crystal; space group; system; method; remark; result; measured
β-SnWO4; -; -; GGA-PBEsol; -; net magnetization 0.00 μ_B/atom; -
(0001)-oriented Ni6IrZn3Ga2 surface; P-3m1; -; r²SCAN; on (0001), next to Ir; "CH4 dissociation barrier starting from the gas-phase molecule at the r2SCAN level 0.79 eV; ETS for CH4 dissociation in r2SCAN 0.79 eV; r2SCAN final-state (FS) energy of CH4 split into neighbouring adsorbates 0.44 eV"; -
NaRhS2; R-3m; interstitial hydrogen atom; the study of a defect (r2SCAN, against HSE06's band edges); -; "defect formation energy (DFE) with EF at the center of the band gap, under defect-favoring growth conditions 1.65 eV; H⁺ interstitial formation energy at the top of the valence band (chemical potential from H2 gas) 0.61 eV"; -
PtTe5; P2/m; (100) surface; r2SCAN+rVV10; -; E_vac − EF 4.94 eV; -
Mn4VS5; I4/m; -; r2SCAN+rVV10; -; net magnetization 0.00 μ_B/atom; -
KPtGa2; P-3m1; -; r2SCAN+rVV10; -; "shear modulus μ 7 GPa; modulus of elasticity 19 GPa"; -
Li16O7(O2); I4/mmm; -; HSE; -; "computed smallest direct gap 5.97 eV; ρ_calc 2.05 g/cm^3; energy relative to the most stable decomposition products 51 meV/atom"; -
Zn3Ga8O3N8HF; Pmn2_1; -; HSE06+D3; -; formation energy -0.98 eV atom⁻¹; -
ReB2; R-3m; -; r²SCAN; -; compression modulus 347 GPa; ReB2 (P63/mmc): bulk modulus 334 GPa
Y2Th3N6; C2/m; -; r²SCAN; -; "ρ_calc 8.10 g/cm^3; cohesive energy per atom 6.66 eV atom⁻¹"; -
AgSc3S4Cl2; P1; -; r²SCAN; -; compression modulus 36 GPa; -
(001)-oriented RbPb2I4Br surface; I4/mcm; against: water; r2SCAN+rVV10; "about 0.9 eV more on a face of like energy; the crystal distorts in a learned potential"; "VBM depth below vacuum (semi-local functional) 5.25 eV; χ (semilocal DFT) 2.57 eV"; -
Y2Hf2N3; C2/m; -; r²SCAN; -; computed Eg 0.00 eV; -
Gd2Si2O7; P2_1/c; -; a calculation of Ce³⁺'s light (r2SCAN+U ΔSCF and a learned potential's force constants); -; Ce³⁺ emission bandwidth at 300 K (each of the two bands) 326 meV; -
Cu3NbO4; I23; -; r2SCAN+U; -; "shear modulus μ 17 GPa; modulus of elasticity 47 GPa"; -
HfNi4Pt; F-43m; -; r²SCAN; -; "rms electron velocity at the Fermi level 2.75 10⁵ m/s; unscreened plasma frequency along a 3.11 eV; ωp,b 3.11 eV; c-axis plasma frequency 3.11 eV"; -
(010)-oriented Er3Ru2Ge2Si surface; Cmcm; -; RPBE; on (010), with the saddle 0.45 eV below the gas; activation barrier Ea for dissociating gaseous N2 on the surface, calculated with the RPBE functional 0.00 eV; -
La7Ti8Sb8O45(TeO3); P1; -; HSE; -; ρ_calc 5.51 g/cm^3; -
VRu8Si7; Pm-3m; -; r²SCAN; -; "largest atom-resolved magnetic moment 1.06 μ_B; magnetic polarization J 0.00 T; abs((N_↑ − N_↓)/(N_↑ + N_↓)) at EF 0.00 %; energy change from FM to the most stable non-FM ordering -7 meV per magnetic atom"; -
MgIn2Te3; R3m; -; r2SCAN+rVV10, with faces that a learned potential relaxed and DFT didn't; -; nanoparticle formation energy ΔEf at a size of 5 nm, using slab models relaxed only with a machine-learned interatomic potential -0.438 eV atom⁻¹; -
Cu15O14(O2); P-1; (001) slab; r2SCAN+U+rVV10; -; E_vac − EF 6.61 eV; -
SrCa3Lu8O16; Pmn21; -; an estimate of Ce³⁺'s light (r2SCAN+U ΔSCF and a learned potential's force constants); -; "estimated ΔE_Stokes(Ce³⁺) 0.32 eV; estimated spectral width of each of the two luminescence bands of trivalent cerium at 300 K 223 meV"; -
Cu15IrB16Se16S16; P1; -; r2SCANh; -; computed Eg 1.31 eV; -
Li3TeF; Pm-3m; -; r²SCAN; -; atomic volume 14.8 Å³/atom; -
AcFe3; P2_1/m; -; r²SCAN; -; net magnetization 0.00 μ_B/atom; -
K2MoO4; Fd-3m; -; r²SCAN; -; net magnetization 0.00 μ_B/atom; -
Sc2Rh3Hg2; P4/mmm; -; r²SCAN; -; formation energy -0.60 eV atom⁻¹; -
LiAgZnSnTe4; I-4; -; G0W0 with spin-orbit coupling; -; computed Eg 1.44 eV; -
La2Zr3N6; C2/m; -; r²SCAN; -; atomic volume 15.4 Å³/atom; -
CsCo3S4; P6/mmm; -; r²SCAN; -; "shear modulus μ 9 GPa; modulus of elasticity 24 GPa"; -
MgF2; Pbcn; -; r²SCAN; -; atomic volume 10.7 Å³/atom; MgF2 (P42/mnm): volume 10.88 Å³/atom (diffraction)
Ta2Re5GeB2; P4/mbm; -; r²SCAN; -; "ρ_calc 17.26 g/cm^3; cohesive energy per atom 7.26 eV atom⁻¹; density of states at the Fermi energy 0.537 per eV per atom"; -